crystal  symmetry  case  functional  result  observed
LiAlSe2 (lithium aluminum selenide)  #19  -  r2SCAN  ΔH_f -1.23 eV atom⁻¹  -
cuprous bromide-IV  #129  scheme: MBD-FI, parts: layers  PBE+MBD-FI  V_atom (PBE+MBD-FI) 21.69 Å3/atom; energy of exfoliation from PBE with the MBD-FI many-body dispersion correction 13.8 meV Å⁻²  CuBr (F-43m): volume = 23.03 Å³/atom (diffraction)
sodium manganese vanadium oxide (NaMnVO4)  #9  -  r²SCAN+U  V/N 12.8 Å3/atom  NaMnVO4 (Pnma): volume = 12.49 Å³/atom (293 K, diffraction)
CsPb3O6  P-31m  -  r2SCAN  V/N 22.6 Å3/atom  -
Ba3As2 (barium arsenide)  #127  -  PBE  magnetic moment per atom 0.00 μB per atom  -
LuBeSi  P63/mmc  -  r2SCAN  G 93.3 GPa; Young's modulus E 215 GPa  -
barium beryllium titanium oxide (BaBeTiO4)  #147  -  HSE06  calculated band gap 6.36 eV  -
Hf3GeB5  P-6m2  -  PBE  ΔH_f -0.87 eV atom⁻¹  -
chalcopyrite ZnSiAs2  I-42d  -  r²SCANh  calculated direct gap E_g^dir 1.87 eV; ρ 4.73 g/cm3; energy above the convex hull of competing phases -117 meV atom⁻¹  smallest direct gap = 2.13 eV (chalcopyrite, 298 K), density = 4.69 g/cm³ (chalcopyrite, pycnometric)
NaAuSc2O4  P-3m1  -  HSE06  calculated band gap 3.17 eV  -
sodium palladium bromide (Na2PdBr5)  #1  -  HSE06  calculated direct gap E_g^dir 0.87 eV  -
Li3NbO4 (lithium orthoniobate)  #62  -  HSE06  calculated direct gap E_g^dir 6.88 eV; ρ 3.17 g/cm3; energy above the convex hull of competing phases 6 meV atom⁻¹  -